DFT results

r2SCAN predicts that tetragonal Ti$_2$TcRu (No. 123) has a volume per atom of 14.6 Å³ per atom.
r2SCAN gives Lu2PdPt (Fm-3m) a volume per atom of 19.8 Å³ per atom.
r2SCAN gives Tl2CaO4 (Cmc21) (no spin) a volume per atom of 13.9 Å³ per atom. As measured, Tl2CaO4 (Cmcm) has a volume of 13.72 Å³/atom (diffraction).
B3LYP gives hexagonal TcRu$_2$B$_5$ (No. 187) a volume per atom of 9.3 Å³ per atom.
r2SCAN gives orthorhombic NaLi$_2$(BF$_4$)$_3$ (No. 63) a volume per atom of 10.9 Å³ per atom.
r²SCAN+rVV10 gives KVTeO6 (Pnma) a volume per atom of 13.7 Å³ per atom.
vdW-DF3-opt2 predicts that trigonal BiTeI (bismuth tellurium iodide) (No. 156) has a volume per atom of 37.9 Å³ per atom.
r2SCAN gives orthorhombic Cu$_2$BeSiO$_4$ (No. 21) a volume per atom of 10.5 Å³ per atom.
r2SCAN predicts that YSe (R3m) has a volume per atom of 24.2 Å³ per atom. In experiments on YSe (Fm-3m), the volume is 23.76 Å³/atom (diffraction).
r2SCAN predicts that Cs2SiP2 (Ibam) has a volume per atom of 33.4 Å³ per atom. Experimentally, it has a volume of 32.66 Å³/atom (diffraction).
r2SCAN gives rhombohedral LiCN$_2$H (No. 146) a volume per atom of 9.5 Å³ per atom.
r²SCAN+rVV10 predicts that tetragonal TlAlS$_2$ (No. 140) has a volume per atom of 23.2 Å³ per atom.
r2SCAN gives SrBi (Cmcm) a volume per atom of 37.2 Å³ per atom.
r2SCAN predicts that high-temperature clinoenstatite (magnesium metasilicate) (No. 15) has a volume per atom of 10.8 Å³ per atom. When MgSiO3 (Pbca) is measured, the volume is 10.42 Å³/atom (diffraction).
r²SCAN+rVV10 gives triclinic GaSn$_2$Br$_5$ (No. 2) a volume per atom of 30.4 Å³ per atom.
r2SCAN gives cubic Rh$_2$TlIn (No. 225) a volume per atom of 17.0 Å³ per atom.